DFT results

MACE-MPA-0 (machine-learned potential) gives Cr₂NiPt₅ in I4/mmm a volume of 14.6 Å³/atom.
vdW-DF-C09 predicts that Cs₂NaZnF₆ in Fm3̄m (at p = 4 GPa) has a volume of 14.8 Å³/atom.
r²SCAN+D3(BJ)+SOC gives TaRh2B4 in Immm a volume of 9.3 Å³/atom.
SevenNet-l3i5+D3(BJ) (machine-learned potential) predicts that pyrite-type GeN2 in Pa-3 (+0.5% biaxial strain in the (001) plane) has a volume of 8.8 Å³/atom.
r²SCAN+SOC gives IrRu₇ in Fm3̄m a volume of 13.6 Å³/atom.
PBEsol+D3(BJ) predicts that LiIn₂SbTe₂ in I4̄m2 ((110) in-plane biaxial strain of +0.75%) has a volume of 31.6 Å³/atom.
WC gives CaAgGaAl₂ in I4mm a volume of 19.8 Å³/atom.
rVV10 gives SnO (tin monoxide) in Pca2₁ a volume of 20.2 Å³/atom. As measured, SnO (P4/nmm) has a volume of 18.13 Å³/atom (296 K, diffraction).
SevenNet-l3i5+D3(BJ) (machine-learned potential) predicts that Cu₂GaBTe₄ in I4̄ (-1% [100] uniaxial strain) has a volume of 24.1 Å³/atom.
HSE12s gives HfZr2BC in C2/c a volume of 16.1 Å³/atom.
MACE-MPA-0 (machine-learned potential) predicts that CsHgBiBr3Cl3 in P1 has a volume of 42.4 Å³/atom.
HSE06 predicts that Mg3Y2La in P4/mmm has a volume of 29.1 Å³/atom.
OFR2 gives MgLaCuP₂ in P3m1 ((112̄0) in-plane biaxial strain of -2.4%) a volume of 19.5 Å³/atom.
MACE-MPA-0 (machine-learned potential) gives ScZn₃AlO₆ in R3m a volume of 11.6 Å³/atom.
r2SCAN predicts that TaNi₂Si₃ in P4̄m2 has a volume of 14.2 Å³/atom.
OFR2 predicts that Zr2AuGa in Pmmm has a volume of 18.7 Å³/atom.